[PET-OMat-S (machine-learned potential)] HfMoCN [No. 156]: polycrystalline shear modulus in the Voigt-Reuss-Hill approximation = 178.3 GPa, Young's modulus E in the Hill approximation = 443.1 GPa, C11 = 545.5 GPa, C12 = 165.2 GPa, C13 = 122.6 GPa, C33 = 672.8 GPa
[PET-OMAD-S (machine-learned potential)] ScIn3Al2N6 [No. 8]: polycrystalline shear modulus in the Voigt-Reuss-Hill approximation = 60.95 GPa, Young's modulus E in the Hill approximation = 161.1 GPa
[PET-OMat-S (machine-learned potential)] Fe4Ni [No. 69]: polycrystalline shear modulus in the Voigt-Reuss-Hill approximation = 58.93 GPa, Young's modulus E in the Hill approximation = 156.4 GPa, Voigt-Reuss-Hill Poisson ratio ν_VRH = 0.327, polycrystalline longitudinal elastic wave velocity v_l = 5.284 km s⁻¹, transverse wave speed c_T in a polycrystalline solid = 2.680 km s⁻¹, Debye temperature (elastic) = 397.1 K
[PBEsol] cubic tungsten(VI) oxide: polycrystalline shear modulus in the Voigt-Reuss-Hill approximation = 131.5 GPa, Young's modulus E in the Hill approximation = 335.5 GPa, C11 = 656.8 GPa, C12 = 45.97 GPa, C44 = 68.68 GPa
[EAM (force field)] Co2Ag3 [R-3m]: polycrystalline shear modulus in the Voigt-Reuss-Hill approximation = 49.20 GPa, Young's modulus E in the Hill approximation = 132.4 GPa, C11 = 224.2 GPa, C12 = 109.2 GPa, C13 = 95.46 GPa, C33 = 234.4 GPa
[PET-OMAD-S (machine-learned potential)] ordered Ga0.5Al0.5Bi [No. 115]: polycrystalline shear modulus in the Voigt-Reuss-Hill approximation = 19.75 GPa, Young's modulus E in the Hill approximation = 51.16 GPa, C11 = 72.15 GPa, C12 = 20.02 GPa, C13 = 33.05 GPa, C33 = 58.51 GPa
[MACE-MPA-0 (machine-learned potential)] Bi2ZrWO8 [No. 5]: polycrystalline shear modulus in the Voigt-Reuss-Hill approximation = 43.83 GPa, Young's modulus E in the Hill approximation = 113.4 GPa, Voigt-Reuss-Hill Poisson ratio ν_VRH = 0.294, polycrystalline longitudinal elastic wave velocity v_l = 4.294 km s⁻¹, transverse wave speed c_T in a polycrystalline solid = 2.321 km s⁻¹, Debye temperature (elastic) = 320.3 K
[rigid-ion Morse (force field)] rock-salt zinc(II) oxide [No. 225]: polycrystalline shear modulus in the Voigt-Reuss-Hill approximation = 114.2 GPa, Young's modulus E in the Hill approximation = 285.7 GPa, Voigt-Reuss-Hill Poisson ratio ν_VRH = 0.251, polycrystalline longitudinal elastic wave velocity v_l = 6.784 km s⁻¹, transverse wave speed c_T in a polycrystalline solid = 3.912 km s⁻¹, Debye temperature (elastic) = 620.4 K; vs measured: ZnO (P63mc): Young's modulus 127 GPa (ceramic, 298 K, extrapolated to zero porosity), Poisson's ratio 0.36 (polycrystal, 298 K), longitudinal speed of sound 6350 m/s, transverse speed of sound 2945 m/s (single crystal, thickness shear mode); ZnO (hexagonal, P63mc): shear modulus 45 GPa (293 K, polycrystal average from single-crystal data); ZnO (wurtzite, P63mc): Debye temperature 416 K (calorimetric, low-temperature limit)
[PET-OMat-S (machine-learned potential)] CdZnAs4 [F222]: polycrystalline shear modulus in the Voigt-Reuss-Hill approximation = 19.89 GPa, Young's modulus E in the Hill approximation = 50.63 GPa, Voigt-Reuss-Hill Poisson ratio ν_VRH = 0.273, polycrystalline longitudinal elastic wave velocity v_l = 3.431 km s⁻¹, transverse wave speed c_T in a polycrystalline solid = 1.919 km s⁻¹, Debye temperature (elastic) = 219.1 K
[SevenNet-0 (machine-learned potential)] La2PbTiO6 [No. 148]: polycrystalline shear modulus in the Voigt-Reuss-Hill approximation = 36.18 GPa, Young's modulus E in the Hill approximation = 96.57 GPa, C11 = 194.5 GPa, C12 = 105.1 GPa, C13 = 44.53 GPa, C33 = 135.5 GPa
[WC] cubic potassium trifluorozincate: polycrystalline shear modulus in the Voigt-Reuss-Hill approximation = 36.14 GPa, Young's modulus E in the Hill approximation = 94.14 GPa, C11 = 135.6 GPa, C12 = 51.39 GPa, C44 = 32.63 GPa; vs measured: shear modulus 39.2 GPa (cubic perovskite, 295 K, Hill average of measured single-crystal elastic constants, ultrasonic pulse), C11 134.5 GPa, C12 52.7 GPa, C44 38.1 GPa
[PET-MAD-S 1.6 (machine-learned potential)] CaAl2 [No. 191], P6/mmm symmetry prior to optimization: polycrystalline shear modulus in the Voigt-Reuss-Hill approximation = 38.99 GPa, Young's modulus E in the Hill approximation = 91.67 GPa, C11 = 133.5 GPa, C12 = 21.25 GPa, C13 = 32.08 GPa, C33 = 42.88 GPa; vs measured: CaAl2 (Fd-3m): Young's modulus 85.5 GPa (nanoindentation)
[MACE-MPA-0 (machine-learned potential)] cubic perovskite PTO, input space group Pmmm, No. 47: polycrystalline shear modulus in the Voigt-Reuss-Hill approximation = 89.13 GPa, Young's modulus E in the Hill approximation = 228.8 GPa, Voigt-Reuss-Hill Poisson ratio ν_VRH = 0.283, polycrystalline longitudinal elastic wave velocity v_l = 6.067 km s⁻¹, transverse wave speed c_T in a polycrystalline solid = 3.335 km s⁻¹, Debye temperature (elastic) = 476.1 K; vs measured: PbTiO3 (P4mm): Young's modulus 81 GPa (298 K); PbTiO3 (perovskite, P4mm): Poisson's ratio 0.2 (ceramic, approximate); PbTiO3 (P4mm): Debye temperature 337 K (polycrystal, calorimetric, specific heat)
[SevenNet-l3i5 (machine-learned potential)] NbZrSi2O8 [No. 119]: polycrystalline shear modulus in the Voigt-Reuss-Hill approximation = 84.07 GPa, Young's modulus E in the Hill approximation = 222.2 GPa, C11 = 339.4 GPa, C12 = 85.30 GPa, C13 = 151.1 GPa, C33 = 463.3 GPa
[PET-MAD-S 1.6 (machine-learned potential)] YNbSi2 [Pmn21]: polycrystalline shear modulus in the Voigt-Reuss-Hill approximation = 78.29 GPa, Young's modulus E in the Hill approximation = 192.2 GPa
[PET-OMAD-S (machine-learned potential)] Sn8SiC [Imm2]: polycrystalline shear modulus in the Voigt-Reuss-Hill approximation = 16.64 GPa, Young's modulus E in the Hill approximation = 45.21 GPa, Voigt-Reuss-Hill Poisson ratio ν_VRH = 0.358, empirical-model Hv = 2.513 GPa, polycrystalline longitudinal elastic wave velocity v_l = 3.624 km s⁻¹, transverse wave speed c_T in a polycrystalline solid = 1.703 km s⁻¹
[revPBE] rock-salt sodium bromide: polycrystalline shear modulus in the Voigt-Reuss-Hill approximation = 9.72 GPa, Young's modulus E in the Hill approximation = 24.28 GPa, E − E(CsCl-type) = -141.5 meV/atom, Voigt-Reuss-Hill Poisson ratio ν_VRH = 0.248, polycrystalline longitudinal elastic wave velocity v_l = 3.166 km s⁻¹, transverse wave speed c_T in a polycrystalline solid = 1.832 km s⁻¹; vs measured: shear modulus 11.6 GPa, Young's modulus 29.26 GPa (NaCl structure, polycrystal, 298 K, Voigt-Reuss-Hill average of single-crystal constants, from single-crystal elastic constants), Poisson's ratio 0.264 (rock salt, 295 K, Hill average of single-crystal elastic constants, ultrasonic pulse), longitudinal speed of sound 3.33 km/s (NaCl structure, polycrystal, derived from elastic constants and density, VRH average), transverse speed of sound 1.89 km/s (at 298 K)
[PET-MAD-S 1.6 (machine-learned potential)] Sn3Ge4Si3 [Cm]: polycrystalline shear modulus in the Voigt-Reuss-Hill approximation = 32.16 GPa, Young's modulus E in the Hill approximation = 81.93 GPa, Voigt-Reuss-Hill Poisson ratio ν_VRH = 0.274, empirical-model Hv = 4.856 GPa, polycrystalline longitudinal elastic wave velocity v_l = 4.655 km s⁻¹, transverse wave speed c_T in a polycrystalline solid = 2.598 km s⁻¹
[PET-MAD-S 1.6 (machine-learned potential)] LiAgH3 [No. 161]: polycrystalline shear modulus in the Voigt-Reuss-Hill approximation = 23.45 GPa, Young's modulus E in the Hill approximation = 60.51 GPa, C11 = 80.35 GPa, C12 = 34.31 GPa, C13 = 33.87 GPa, C33 = 69.10 GPa
[PET-MAD-S 1.6 (machine-learned potential)] TaNb5AsP5 [No. 8]: polycrystalline shear modulus in the Voigt-Reuss-Hill approximation = 96.26 GPa, Young's modulus E in the Hill approximation = 242.1 GPa, Voigt-Reuss-Hill Poisson ratio ν_VRH = 0.258, polycrystalline longitudinal elastic wave velocity v_l = 6.277 km s⁻¹, transverse wave speed c_T in a polycrystalline solid = 3.587 km s⁻¹, Debye temperature (elastic) = 469.1 K
[PET-MAD-S 1.6 (machine-learned potential)] Rh2ZnGe3 [No. 42]: polycrystalline shear modulus in the Voigt-Reuss-Hill approximation = 44.91 GPa, Young's modulus E in the Hill approximation = 121.1 GPa
[MACE-MPA-0 (machine-learned potential)] cadmium indium sulfide [No. 82]: polycrystalline shear modulus in the Voigt-Reuss-Hill approximation = 16.96 GPa, Young's modulus E in the Hill approximation = 43.04 GPa, C11 = 39.93 GPa, C12 = 24.24 GPa, C13 = 25.91 GPa, C33 = 49.72 GPa
[SevenNet-l3i5 (machine-learned potential)] RuCo7 [No. 123]: polycrystalline shear modulus in the Voigt-Reuss-Hill approximation = 81.73 GPa, Young's modulus E in the Hill approximation = 209.5 GPa, C11 = 207.9 GPa, C12 = 121.2 GPa, C13 = 142.6 GPa, C33 = 213.8 GPa
[MACE-MPA-0 (machine-learned potential)] Ba2ZrPbO6 [No. 123]: polycrystalline shear modulus in the Voigt-Reuss-Hill approximation = 64.83 GPa, Young's modulus E in the Hill approximation = 164.6 GPa
[MACE-MPA-0+D3(BJ) (machine-learned potential)] cubic BZO [No. 221]: polycrystalline shear modulus in the Voigt-Reuss-Hill approximation = 89.17 GPa, Young's modulus E in the Hill approximation = 224.8 GPa, C11 = 301.7 GPa, C12 = 83.56 GPa, C44 = 77.91 GPa, Voigt-Reuss-Hill Poisson ratio ν_VRH = 0.260; vs measured: shear modulus 103 GPa, Young's modulus 243 GPa, Poisson's ratio 0.237 (polycrystal, 96% dense, 298 K)
[GFN1-xTB (tight binding)] Pd [Fm-3m]: polycrystalline shear modulus in the Voigt-Reuss-Hill approximation = 8.47 GPa, Young's modulus E in the Hill approximation = 24.93 GPa, C11 = 151.0 GPa, C12 = 148.5 GPa, C44 = 22.57 GPa, Voigt-Reuss-Hill Poisson ratio ν_VRH = 0.472; vs measured: shear modulus 43 GPa (polycrystal, coarse-grained, fully dense), Young's modulus 113 GPa (fcc), C11 227 GPa (single crystal), C12 176.1 GPa (0 K, low-temperature limit), C44 71.2 GPa (0 K, low-temperature limit), Poisson's ratio 0.39 (296 K, annealed)
[EAM (force field)] ordered W0.5Mo0.5Al5 [No. 149]: polycrystalline shear modulus in the Voigt-Reuss-Hill approximation = 20.88 GPa, Young's modulus E in the Hill approximation = 56.91 GPa, C11 = 107.6 GPa, C12 = 60.94 GPa, C13 = 45.22 GPa, C33 = 106.8 GPa
[MACE-MPA-0 (machine-learned potential)] MgZnSiO4 [No. 24]: polycrystalline shear modulus in the Voigt-Reuss-Hill approximation = 42.35 GPa, Young's modulus E in the Hill approximation = 112.9 GPa, Voigt-Reuss-Hill Poisson ratio ν_VRH = 0.333, polycrystalline longitudinal elastic wave velocity v_l = 6.799 km s⁻¹, transverse wave speed c_T in a polycrystalline solid = 3.404 km s⁻¹, Debye temperature (elastic) = 499.4 K
[GFN1-xTB (tight binding)] InP [P63/mmc]: polycrystalline shear modulus in the Voigt-Reuss-Hill approximation = 41.12 GPa, Young's modulus E in the Hill approximation = 107.3 GPa, ΔE relative to the ZB phase = 110.7 meV/atom, Voigt-Reuss-Hill Poisson ratio ν_VRH = 0.304, polycrystalline longitudinal elastic wave velocity v_l = 4.988 km s⁻¹, transverse wave speed c_T in a polycrystalline solid = 2.645 km s⁻¹; vs measured: InP (F-43m): shear modulus 34.3 GPa (isotropic average of measured elastic constants), Young's modulus 86 GPa, Poisson's ratio 0.36, longitudinal speed of sound 5.13 km/s; InP (zincblende, F-43m): transverse speed of sound 3.103 km/s (300 K, one of two shear modes)
[PET-OMAD-S (machine-learned potential)] Zn2HgSeTe2 [I-4m2]: polycrystalline shear modulus in the Voigt-Reuss-Hill approximation = 20.01 GPa, Young's modulus E in the Hill approximation = 52.96 GPa, C11 = 80.73 GPa, C12 = 26.48 GPa, C13 = 41.88 GPa, C33 = 67.14 GPa
[MACE-MPA-0 (machine-learned potential)] FeCoNi2 [I-4m2]: polycrystalline shear modulus in the Voigt-Reuss-Hill approximation = 93.91 GPa, Young's modulus E in the Hill approximation = 242.3 GPa, C11 = 254.3 GPa, C12 = 159.2 GPa, C13 = 156.4 GPa, C33 = 282.3 GPa
[PET-OMat-S (machine-learned potential)] antiperovskite Sc3InB [Pm-3m]: polycrystalline shear modulus in the Voigt-Reuss-Hill approximation = 47.20 GPa, Young's modulus E in the Hill approximation = 117.3 GPa, C11 = 149.2 GPa, C12 = 39.28 GPa, C44 = 42.64 GPa, Voigt-Reuss-Hill Poisson ratio ν_VRH = 0.242